LDA run on ordered Al0.25Ga0.75As (space group Cm, #8) finished: theoretical density = 4.980 g/cm³, mean distance to the closest neighbouring atom = 2.435 Å, lattice constant a = 14.78 Å, b = 3.973 Å, lattice parameter c = 6.873 Å, conventional unit cell angle β = 117.7 deg
WC run on AgAl (space group P-3m1), (10-10) surface, 10.3 Å film (remark: doubtful) finished: density of states N(E) averaged over approximately EF ± 0.2 eV = 0.390 states/eV per atom
r2SCAN run on cubic aluminum antimonide finished: calculated lowest direct bandgap = 1.808 eV [experiment: smallest direct gap = 2.32 eV]
vdW-DF-C09 run on ordered Hf0.5Zr0.5O2 (space group I-4m2, #119), (100)-oriented surface, 4.0 Å thick finished: calculated lowest direct bandgap = 4.609 eV
LDA run on Sc3InAl2N6 (scandium indium aluminum nitride) (space group P4mm, #99), neutral nitrogen self-interstitial (N_{i}), vs. pure elements, 48 atoms/cell (remark: doubtful: it includes the strain energy of another functional's geometry) finished: defect formation enthalpy ΔHf = 4.37 eV
HSE06 run on Bi2PCl2I (space group Pmn21) finished: calculated lowest direct bandgap = 1.610 eV
HSE06 run on GeSb2Se4 (space group R3m), sheet, 1 layer finished: calculated band gap = 0.44 eV
PBE run on molybdenum diphosphide (space group C2/m, #12), (100)-oriented surface, 14.7 Å thick (remark: doubtful: it includes the strain energy of another functional's geometry) finished: surface energy γ = 1.45 J m-2
PBEsol run on Nb (space group Im-3m), Zr substituting for Nb, 1 in 32 (remark: doubtful) finished: density of states N(E) averaged over approximately EF ± 0.4 eV = 1.375 states/eV per atom
PBEsol run on Ag4 Li4 O1 S3 (space group Imm2, #44) finished: mh* (harmonic average over directions) = 1.216 m₀
PBE+D3(BJ) run on alpha-silver difluoride finished: volume = 14.4 A^3/atom [experiment: volume = 13.80 Å³/atom (diffraction)]
PBE run on ordered Cd0.5Zn0.5S (space group P63mc, #186), neutral sulfur self-interstitial (S_{i}), vs. pure elements, 32 atoms/cell finished: defect formation enthalpy ΔHf = 1.61 eV
PBEsol run on intermetallic TiTa2W3 (space group P2/m, #10) finished: calculated band gap = 0.00 eV
PBEsol+D3 run on disilicon dinitride oxide, slab model of the (110) surface, approximately 14 Å thick, with As on the outermost N sites finished: ionization energy = 5.43 eV
PBE run on HfPdSi (hafnium palladium silicide) (space group Pnma, #62), (001)-oriented surface, 3.8 Å thick finished: mean distance to the closest neighbouring atom = 2.491 Å, slab thickness between the outermost nuclei = 2.189 Å, smallest interatomic separation = 2.385 Å
WC run on rocksalt magnesium sulphide, (001)-oriented surface, 7.8 Å thick finished: ionization energy = 5.57 eV